Computed values

Q: What does r2SCAN give for BeCN2 in I-4m2?
A: The cell volume per atom is 9.5 Å3/atom.

Task: estimate the PBEsol+DMFT result for Ba4RhAu in P4/mmm.
Answer: computed band gap Eg 0.00 eV

Q: What does mTASK give for CoPdNi in P3m1?
A: The average DOS within approximately ±0.4 eV of the Fermi level is 0.921 states/eV per atom, the spin polarisation of the electronic states near the Fermi level is -68.92 % and the maximum local spin moment is 2.138 Bohr magnetons.

Task: estimate the MACE-MPA-0 (machine-learned potential) result for AgZn2Ga in P4/mmm.
Answer: ΔEf -0.01 eV/atom

Q: What does LDA give for a neutral cadmium-on-phosphorus antisite defect (Cd(P)) in ordered Cs0.5Rb0.5CdP in P-3m1 (24-atom cell, from the pure elements) (remark: doubtful: it includes the strain energy of another functional's geometry)?
A: The defect formation energy is 1.65 eV.

Q: What does PBEsol give for a neutral gallium monovacancy (V(Ga)) (10-fold site) in Mg3Ag2Ga4Al2 in P-3m1 (44-atom cell)?
A: The average DOS within approximately ±0.4 eV of the Fermi level is 0.275 states/eV per atom.

Q: What does r2SCAN give for chromium(V) fluoride in Pbcm?
A: The maximum local spin moment is 0.882 Bohr magnetons.

Task: estimate the r2SCAN result for Hf3TiS4 in Fmm2.
Answer: computed band gap Eg 0.00 eV

Task: estimate the mTASK result for a sheet of AsS2 in C2 (1 layer).
Answer: computed band gap Eg 3.33 eV

Q: What does r2SCAN give for cadmium at the aluminum position (Cd(Al)) (3-fold site) in PdAl3 in P21/m (2.08% Cd)?
A: The average DOS within approximately ±0.4 eV of the Fermi level is 0.251 states/eV per atom.

Q: What does PBEsol give for Ti6N5 in C2/m?
A: The lowest Γ-point phonon frequency excluding acoustic modes (imaginary reported as negative) is 239.0 cm^-1.

Task: estimate the HISS result for the (11-20) face of Sc4Pt2CuZn in R-3m (9.2 Å film).
Answer: average DOS within approximately ±0.2 eV of the Fermi level 0.559 states/eV per atom

Task: estimate the HSE03 result for the (110) face of Mg2CdN2 in I4/mmm (8.8 Å film) (remark: doubtful: this k-mesh is coarse for a metal).
Answer: IP 4.55 eV

Q: What does r2SCAN give for Y substituting for Au in L12 AuCu3 in Pm-3m (1 in 8) (remark: doubtful)?
A: The substitutional energy is 0.40 eV.

Q: What does r2SCAN give for a neutral germanium monovacancy (V(Ge)) in Hf2GeSb in P63/mmc (32-atom cell)?
A: The average DOS within approximately ±0.4 eV of the Fermi level is 0.477 states/eV per atom.

Q: What does PET-OMat-S (machine-learned potential) give for the (110) face of Ti5NbCo4 in P4/mmm (8.3 Å film)?
A: The specific surface energy is 1.72 J m⁻².

Task: estimate the MS0 result for the (11-20) face of SrSn2Ge2 in P-3m1 (9.6 Å film) (remark: doubtful: it includes the strain energy of another functional's geometry).
Answer: specific surface energy 0.56 J m⁻²

Q: What does optB86b-vdW give for indium at the nickel position (In(Ni)) in NiTl2OsO6 in Fm-3m (1 in 4) (remark: not the ground state; doubtful: it includes the strain energy of another functional's geometry)?
A: The substitutional energy is -2.22 eV.

Q: What does HSE06 give for the (010) surface of TaPd6Cu5 in Cmmm (11.8 Å film) (remark: doubtful: it includes the strain energy of another functional's geometry)?
A: The specific surface energy is 1.36 J m⁻².

Task: estimate the optB86b-vdW result for Cl substituting for O (site 1 of 3) in B-V2O5 in C2/c (10% Cl).
Answer: net spin magnetic moment per cell 1 Bohr magnetons and maximum local spin moment 0.488 Bohr magnetons

Task: estimate the PBEsol result for the (001) surface of NiBiSe in P213 (9.2 Å film).
Answer: specific surface energy 0.58 J m⁻²

Task: estimate the HSE06 result for ilmenite-type zinc tin trioxide in R-3.
Answer: computed band gap Eg 3.30 eV
When it is measured, the band gap is 3.7 eV (powder, optical absorption).

Q: What does PBEsol give for iodine at the sulfur position (I(S)) in a sheet of GaSF (1 in 12) (remark: doubtful)?
A: The E_vac − EF is 3.26 eV.

Task: estimate the WC result for a sheet of Pt2S3Se in Cm (1 layer) (remark: doubtful).
Answer: CBM depth below vacuum 4.71 eV

Task: estimate the HSE06 result for fluorine at the hydrogen position (F(H)) (site 1 of 3) in FrRb4H5 in Immm (1 in 15).
Answer: computed widest DOS gap near the Fermi level EF 3.718 eV and computed energy gap between occupied and unoccupied states 3.718 eV

Task: estimate the r2SCAN result for the (100) face of Sc4TiO4Se4 in C2/m (19.7 Å film).
Answer: mean distance to the closest neighbouring atom 2.228 Å, film thickness measured between the outermost atomic centers 18.51 Å and minimum distance between any two atoms 1.861 Å

Task: estimate the PBEsol result for gadolinium at the scandium position (Gd(Sc)) in delafossite ScCuO2 in R-3m (1 in 7).
Answer: net spin magnetic moment per cell 7 Bohr magnetons and maximum local spin moment 6.748 Bohr magnetons

Task: estimate the PBEsol result for a neutral selenium monovacancy (V(Se)) (5-fold site) in Ca6ZrSe8 in Fm-3m (30-atom cell) (remark: doubtful: the moment doesn't fit the electron count, so bands are partly filled on this k-mesh).
Answer: net spin magnetic moment per cell 1.51 Bohr magnetons and maximum local spin moment 0.179 Bohr magnetons

Task: estimate the r²SCAN+rVV10 result for K16BC15 in P2.
Answer: maximum local spin moment 0.166 Bohr magnetons

Task: estimate the r²SCAN+D4 result for Cs3RbBr4F4 in Amm2 (remark: doubtful).
Answer: hole eff. mass (directional harmonic avg.) 2.657 m0

Task: estimate the r²SCAN+D3(BJ) result for strontium hydride iodide in P4/nmm.
Answer: computed widest DOS gap near the Fermi level EF 3.738 eV and computed energy gap between occupied and unoccupied states 3.738 eV

Q: What does HSE06 give for a (10-10)-oriented slab of ZrAuIn (about 12 Å thick (on the ordered crystal's own axes))?
A: The average DOS within approximately ±0.2 eV of the Fermi level is 0.556 states/eV per atom.